DFT results

[DFT (PBE)] ordered Si0.5Sn0.5 (space group No. 160): unit-cell edge length a = 4.269 Å, c-axis lattice parameter = 42.38 Å, crystal density = 4.374 g/cm³, average distance from each atom to its closest neighbor = 2.564 Å
[PBE+D3(BJ)] SnSSe (space group No. 8), +0.8% isotropic strain within the (001) plane: unit-cell edge length a = 13.11 Å, b = 7.566 Å, c-axis lattice parameter = 5.871 Å, crystal density = 5.244 g/cm³, average distance from each atom to its closest neighbor = 2.646 Å, shortest bond length from S to its first coordination sphere = 2.604 Å
[PBE+D3(BJ)] ReSnS3Se (space group No. 156), [0001] axis strained uniaxially by +1.2%: unit-cell edge length a = 3.434 Å, c-axis lattice parameter = 11.98 Å, crystal density = 6.513 g/cm³, average distance from each atom to its closest neighbor = 2.520 Å, shortest bond length from Sn to its first coordination sphere = 2.566 Å, maximum distance from Sn to its first-shell neighbors = 2.699 Å
[DFT (PBEsol)] ordered In0.5Al1.5O3 (space group No. 146): unit-cell edge length a = 4.974 Å, c-axis lattice parameter = 13.35 Å, crystal density = 5.081 g/cm³, average distance from each atom to its closest neighbor = 1.904 Å, shortest bond length from In to its first coordination sphere = 2.064 Å, maximum distance from In to its first-shell neighbors = 2.278 Å
[DFT (PBEsol)] L10 iron platinum, +1.5% isotropic strain within the (001) plane: unit-cell edge length a = 2.726 Å, c-axis lattice parameter = 3.657 Å, crystal density = 15.33 g/cm³, average distance from each atom to its closest neighbor = 2.657 Å, shortest bond length from Pt to its first coordination sphere = 2.657 Å, maximum distance from Pt to its first-shell neighbors = 2.726 Å; vs observed: unstrained FePt (P4/mmm): a = 2.722, c = 3.7 Å (diffraction); unstrained FePt (tetraferroplatinum, P4/mmm): density 15.07 g/cm³
[DFT (r2SCAN)] CaCH2O3Cl (space group No. 12), -2% isotropic strain within the (001) plane: unit-cell edge length a = 9.611 Å, b = 7.181 Å, c-axis lattice parameter = 6.877 Å, crystal density = 2.487 g/cm³, average distance from each atom to its closest neighbor = 1.402 Å, shortest bond length from C to its first coordination sphere = 1.258 Å; vs observed: CaCH2O3Cl (C2/m): b = 7.38 Å (single crystal, 297 K, single-crystal X-ray diffraction, on the paper's own axes)
[DFT (PBEsol)] PtCo2Si6 (space group No. 71): unit-cell edge length a = 3.813 Å, b = 5.594 Å, c-axis lattice parameter = 11.43 Å, crystal density = 6.561 g/cm³, average distance from each atom to its closest neighbor = 2.324 Å, shortest bond length from Si to its first coordination sphere = 2.298 Å
[DFT (PBEsol)] hexagonal GaInO3, under 3 GPa pressure: unit-cell edge length a = 3.312 Å, c-axis lattice parameter = 12.00 Å, crystal density = 6.775 g/cm³, average distance from each atom to its closest neighbor = 1.981 Å, mean distance between the gallium site and the 5 closest atoms = 1.928 Å; vs observed: GaInO3 (P63/mmc) at ambient pressure: a = 3.31, c = 12.039 Å (diffraction)
[DFT (r2SCAN)] BiTiBaNaO6 (space group No. 216): unit-cell edge length a = 8.096 Å, crystal density = 6.424 g/cm³, average distance from each atom to its closest neighbor = 2.154 Å, shortest bond length from Na to its first coordination sphere = 2.863 Å, maximum distance from Na to its first-shell neighbors = 2.863 Å
[PBE+U] Mn4O3F9 (space group No. 5): unit-cell edge length a = 9.330 Å, b = 5.035 Å, c-axis lattice parameter = 8.746 Å, cell angle beta (conventional cell) = 107.3 °
[DFT (PBEsol)] ordered BaCl0.4Br1.6 (space group No. 85): unit-cell edge length a = 11.86 Å, c-axis lattice parameter = 7.204 Å, crystal density = 4.578 g/cm³, average distance from each atom to its closest neighbor = 3.178 Å
[DFT (PBEsol)] MgCd3Zn2Te6 (space group P3m1): unit-cell edge length a = 4.471 Å, c-axis lattice parameter = 22.16 Å, crystal density = 5.443 g/cm³, average distance from each atom to its closest neighbor = 2.725 Å, shortest bond length from Cd to its first coordination sphere = 2.782 Å, maximum distance from Cd to its first-shell neighbors = 2.801 Å